DFT results

MACE-MPA-0 (machine-learned potential) gives ZnSc2InN (space group P4/mmm) a volume per atom of 17 A^3/atom. HSEsol predicts that Pd3Se2 (space group R32) (at 7.5 GPa) has a volume per atom of 17 A^3/atom. r²SCAN+rVV10 gives Ga2Al2BAs5 (space group R3m) (+0.5% biaxial strain in the (10-10) plane) a volume per atom of 21 A^3/atom. DFT-HSE06 predicts that ZrPtZn (space group Cmcm) has a volume per atom of 17 A^3/atom. PET-OMAD-S (machine-learned potential) gives ordered CdS0.5Te0.5 (space group R3m) a volume per atom of 29 A^3/atom. DFT-r2SCAN predicts that SrZrO2S (space group P4mm) has a volume per atom of 19 A^3/atom. DFT-PBEsol predicts that VGeAs (space group I4mm) has a volume per atom of 14 A^3/atom. LAK gives SrAsH (space group P2_1/m) (-0.8% biaxial strain in the (010) plane) a volume per atom of 23 A^3/atom. revPBE0 gives ordered ZnS0.8Se0.2 (space group R3m) a volume per atom of 21 A^3/atom. DFT-PBEsol gives copper(I) hexafluorophosphate (space group Fm-3m) a volume per atom of 14 A^3/atom. PET-OMAD-S (machine-learned potential) gives Ba2AuP (space group Fm-3m) a volume per atom of 29 A^3/atom. DFT-r2SCAN gives ordered Ba0.25Ca0.75Se (space group P4/mmm) (at 2 GPa) a volume per atom of 28 A^3/atom. DFT-r2SCAN gives Mg2CdZn2O5 (space group R-3m) (+1.5% uniaxial strain along [1-100]) a volume per atom of 10 A^3/atom. HSEsol gives Hf2V3Co (space group R-3m) a volume per atom of 15 A^3/atom. In the lab, KHO (P21/c) shows a volume of 14.04 Å³/atom (diffraction). DFT-r2SCAN predicts that KHO (space group P2_1) has a volume per atom of 14 A^3/atom. Hartree-Fock predicts that AgCdHgGaTe4 (space group I-4) has a volume per atom of 36 A^3/atom.